HSE predicts that the ScAlN$_2$ (11$\bar{2}$0) surface (P3m1, No. 156) (10.0 Å film) has a calculated E$_g$ of 3.17 eV. DFT-LDA gives Zr2N2ClBr (R3m) a calculated E$_g$ of 1.54 eV. GGA-PBE predicts that SrH2 (Fm-3m) has a calculated E$_g$ of 0.88 eV. HSE predicts that Ti$_2$SnGeO$_8$ (Immm, No. 71) has a calculated E$_g$ of 3.21 eV. HSE06@PBE gives SrBiSbO$_6$ (P312, No. 149) a calculated E$_g$ of 3.32 eV. Experiment gives TiO2 (tetragonal) a band gap of 3.1 eV. HSE predicts that TiO$_2$ (P6$_2$22, No. 180) has a calculated E$_g$ of 5.00 eV. HSE06@PBE predicts that Ga$_3$Al$_2$P$_5$ (Cm, No. 8) has a calculated E$_g$ of 2.23 eV. HSE06@PBE predicts that the LaYO$_3$ (11$\bar{2}$0) surface (P3m1, No. 156) (3.8 Å film) has a calculated E$_g$ of 4.30 eV. SCAN gives Ga5AlN3As3 (Pm) a calculated E$_g$ of 0.00 eV. PBE0@PBE predicts that Ga$_2$AlP$_2$As (Cm, No. 8) has a calculated E$_g$ of 2.77 eV. SCAN gives Cd3TeSSe (Cm) a calculated E$_g$ of 0.84 eV. Experimentally, Mg0.5Zn0.5O (alloy) has a band gap of 4.5 eV (film). GGA-PBE gives the MgZnO$_2$ (11$\bar{2}$0) surface (R$\bar{3}$m, No. 166) (9.1 Å film) a calculated E$_g$ of 1.11 eV. HSE06@PBE gives MgAu$_2$SiS$_4$ (Pmn2$_1$, No. 31) a calculated E$_g$ of 2.58 eV. In experiments on MoSe2 (R3m), the optical gap is 1.54 eV (nanostructure, 1 layer, photoluminescence). PBE+D3(BJ) gives a sheet of 3R-MoSe$_2$ (4 layers) a calculated E$_g$ of 0.82 eV. PBE0@PBE gives BaSeS3 (P21/m) a calculated E$_g$ of 2.54 eV. HSE06@PBE gives the KAlF$_4$ (1 0 0) surface (I$\bar{4}$m2, No. 119) (11.0 Å film) a calculated E$_g$ of 8.35 eV.